Computed values

- rubidium hexachlorotellurate(IV) (Rb2TeCl6) (space group I4/m): r²SCAN+D3(BJ)-ATM ε∞ (isotropic average) 3.162, static refractive index n(0) averaged over directions 1.778, birefringence n∥ − n⊥ relative to the optic axis 0.000; vs experimental value: Rb2TeCl6 (K2PtCl6 type, Fm-3m): refractive index 1.867 (at 589 nm)
- YAgS2 (space group P2/m): PBEsol volume per atom 22.3 A^3/atom
- Mg2Cd2SeS3 (space group Imm2): r²SCAN hole eff. mass (directional harmonic avg.) 0.466 m₀, highest Γ-point phonon frequency of the simulation cell 280.2 cm⁻¹, ΔH_mix relative to MgCdS2 (I41/amd) and MgCdSe2 (I41/amd) 10.33 meV atom⁻¹
- K4TeSe (space group P4/mmm): LDA (VWN) conduction-band effective mass 0.29 m₀
- SmBi2O4Br (space group P4/mmm): HSE06 volume per atom 17.8 A^3/atom; vs experimental value: volume 17.56 Å³/atom (diffraction)
- Zn2ScPd3 (space group P4/mmm): r²SCAN+SOC volume per atom 15.2 A^3/atom
- antifluorite magnesium methanide: r²SCAN+D4 calculated minimum direct band gap 2.002 eV
- CoNiGa2 (space group P4/mmm): HSE06 density of states N(E) averaged over approximately EF ± 0.4 eV 0.173 states/eV per atom, spin polarization near the Fermi level 21.79 %, highest spin moment of any atom 1.583 μ_B
- ZrVSb (space group I4/mmm): optB86b-vdW density of states N(E) averaged over approximately EF ± 0.2 eV 0.632 states/eV per atom
- In2PAs (space group R-3m): r²SCAN (remark: doubtful) c-axis component of the lattice thermal conductivity tensor at 300 K 15.51 W/m·K
- FrRuCl6 (space group R-3): LDA (remark: not the ground state) magnetic moment 0.38 μ_B/atom
- Ni5AuSn6 (space group R-3), ε_biax = -2.25% in the (0001) plane: SevenNet-l3i5 (machine-learned potential) E_strain 8.872 meV atom⁻¹, avg. in-plane stress (+ = tension) -3.392 GPa
- Lu2ZnTiO6 (space group R-3): SevenNet-0 (machine-learned potential) formation energy from the elements -2.98 eV/atom
- spinel Sc2MgSe4 (space group Fd-3m): PBEsol volume per atom 24.4 A^3/atom
- Cu2ZnHfS4 (space group I-42m), ε_biax = -0.8% in the (001) plane: PBEsol E_strain 0.636 meV atom⁻¹, avg. in-plane stress (+ = tension) -0.665 GPa
- Ga3AlPSb3 (space group Cm): r²SCAN lowest zone-center optical phonon frequency (negative if imaginary) 52.27 cm⁻¹
- D019 WIr3 (space group P63/mmc): r²SCAN bulk resistivity at room temperature 18.1 μΩ cm
- NOClF4 (space group I4cm), 4.5 GPa: LDA volume per atom 11.2 A^3/atom
- AgSr2Br5 (space group C2/c): M06-SX calculated energy band gap 3.88 eV
- alpha-bismuth iron oxide, ε_biax = -2% in the (0001) plane: PBEsol magnetic moment 0.00 μ_B/atom; vs experimental value: BiFeO3 (perovskite): saturation moment per atom 0.01 μB (in a saturating field, 5 K, weak ferromagnetism of canted antiferromagnet, epitaxial film, SQUID magnetometry)
- CaF2-type platinum dialuminide: r²SCAN+rVV10 volume per atom 17.0 A^3/atom; vs experimental value: volume 17.20 Å³/atom (diffraction)
- hexagonal close-packed nickel: optB86b-vdW (remark: doubtful) ⟨vF⟩ 1.928 10⁵ m/s
- TaVB4 (space group P6/mmm): PBEsol+DMFT largest long-lived d-shell local moment in the paramagnetic state 0.229 μ_B, maximum instantaneous local moment of a d shell 1.796 μ_B, effective mass enhancement 1.174
- TiAlN2 (space group I4_1/amd): r²SCAN theoretical density 4.761 g/cm^3, mean nearest-neighbor separation 2.005 Å, unit-cell parameter a 4.154 Å, cell parameter along the c axis 8.318 Å, Ti-site bond length averaged over the 6 nearest neighbours 2.113 Å
- CdGeAsSb (space group Cc), ε_biax = -1% in the (100) plane: PET-OMat-S (machine-learned potential) lowest zone-center optical phonon frequency (negative if imaginary) 34.69 cm⁻¹
- NiNbTe (space group P3m1): rVV10 bulk elastic modulus 95 GPa
- Zn3Si5 (space group R-3m): HSE06 (remark: doubtful: it includes the strain energy of another functional's geometry) formation energy from the elements 0.50 eV/atom
- MnRu2As (space group Fm-3m): HISS calculated energy band gap 0.00 eV
- Sb4Se4BrCl3 (space group P3m1), -3.6% uniaxial deformation along [1-100], cell otherwise fixed: rVV10 lowest zone-center optical phonon frequency (negative if imaginary) 53.06 cm⁻¹
- SrLa2S2H4 (space group I4/mmm), lattice fixed to that of SrAc2S2H4: PBEsol+D3(BJ)+SOC calculated minimum direct band gap 1.453 eV
- CaMg2Sb2 (space group P-3m1), ε_biax = +1% in the (0001) plane: PET-OMat-S (machine-learned potential) volume per atom 29.3 A^3/atom; vs experimental value: unstrained CaMg2Sb2 (P-3m1): volume 28.51 Å³/atom (diffraction)
- BeZnO2 (space group I-42d), +0.5% biaxial strain in the (100) plane: r²SCAN volume per atom 9.1 A^3/atom